Crystal	Space group	Case	Functional	Result	lab value
LiPb2NbO5	Pmm2, #25	-	vdW-DF-cx	net moment 0.00 μB/atom	-
SrCaNb2O6	R3, #146	-	PBEsol	energy of formation -2.73 eV/atom	-
double perovskite LiBa2ReO6	-	spin polarization neglected	r²SCAN	volume 13.4 Å³/atom	-
Ag2HgSI2	C222_1, #20	-	r²SCAN	density 6.22 g/cm³; energy above competing phases 23 meV/atom; cohesive energy 2.22 eV/atom	Ag2HgSI2 (orthorhombic): density = 6.35 g/cm³ (X-ray density)
Ba3Pb4Te5Se2	R-3m, #166	-	r²SCAN with spin-orbit coupling	band gap with spin-orbit coupling in r2SCAN 0.48 eV	-
KFe(CO3)2	R-3, #148	-	r²SCAN	density 2.93 g/cm³; energy above competing phases -57 meV/atom; cohesive energy 5.45 eV/atom	-
La2Pt3Al	R-3m, #166	-	PBE	density 12.16 g/cm³; cohesive energy 5.80 eV/atom; states at Fermi level 0.72 per eV per atom	-
MnIn2Cl4	I4/mmm, #139	-	r²SCAN+U+rVV10	largest atomic moment 4.42 μB; magnetisation 0.00 T; lead of parallel spins over the best other order -36.2 meV per magnetic atom	-
KVO3	C2/c, #15	-	r²SCAN+U	computed band gap 3.60 eV	KVO3 (Pbcm): band gap = 3.1 eV (powder, 295 K, diffuse reflectance)
RbLiMn2P2	P4mm, #99	-	r²SCAN+rVV10	net moment 0.00 μB/atom	-
MgNiP	F-43m, #216	-	r²SCAN	net moment 0.00 μB/atom	-
LiAl(CN2)2	C2/m, #12	-	TASK	computed excess of the least direct gap over the band gap in TASK 0.41 eV	-
WTeSe	P6_3mc, #186	-	r²SCAN+D4	exfoliation energy 21.9 meV/Å²	-
LiBaTaSe4	P2/m, #10	-	r²SCANh	computed band gap 0.73 eV	-
LiYbSn	P-6m2, #187	-	r²SCAN	energy of formation -0.66 eV/atom	-
Na2CdS2	P4_2/nmc, #137	-	r²SCAN	computed least direct gap 1.91 eV	-